First-principles data

When tantalum selenide (Ta$_{2}$Se$_{3}$) (P2$_{1}$/m, #11) (+1.5% biaxial strain in (100), no Poisson relaxation) is calculated with HSE06, the calculated energy gap is 0.00 eV.

When PbCd$_{2}$SeTe$_{2}$ (Cm, #8) is calculated with r2SCAN, the calculated energy gap is 1.59 eV.

We ran HSE06 on SrCu$_{2}$SbF$_{8}$ (P$\bar{1}$, #2) and found that its calculated energy gap is 0.00 eV.

We ran LDA on ruthenium gold phosphide (RuAuP) (F$\bar{4}$3m, #216) and found that its calculated energy gap is 0.00 eV.

When lanthanum lead iodide (La$_{2}$PbI$_{2}$) (R$\bar{3}$m, #166) ((001) in-plane biaxial strain of -1%) is calculated with GW (G0W0 from r²SCAN), the calculated energy gap is 0.50 eV.

When YCoGa$_{5}$ intermetallic (P4/mmm, #123) is calculated with HISS, the calculated energy gap is 0.00 eV. Experiment gives it a band gap of 0 eV (a metal, no gap).

When Sr$_{4}$In$_{3}$Al intermetallic (Pmm2, #25) ([100], [001] shear strain component = +1.2%) is calculated with LDA, the calculated energy gap is 0.00 eV.

We ran RS-DDH on ZnAt$_{2}$ (P6$_{3}$mc, #186) and found that its calculated energy gap is 2.06 eV.

We ran DD-r²SCANH on InAlB2N4 (I-42m) and found that its calculated energy gap is 4.61 eV.

We ran PBEsol on Zn$_{2}$AlNO$_{2}$ (Cmc2$_{1}$, #36) and found that its calculated energy gap is 1.77 eV.

We ran AM05 on Nb8Ni (I4/mmm) and found that its calculated energy gap is 0.00 eV.

When TiRhCoCd intermetallic (F$\bar{4}$3m, #216) is calculated with HISS, the calculated energy gap is 0.00 eV.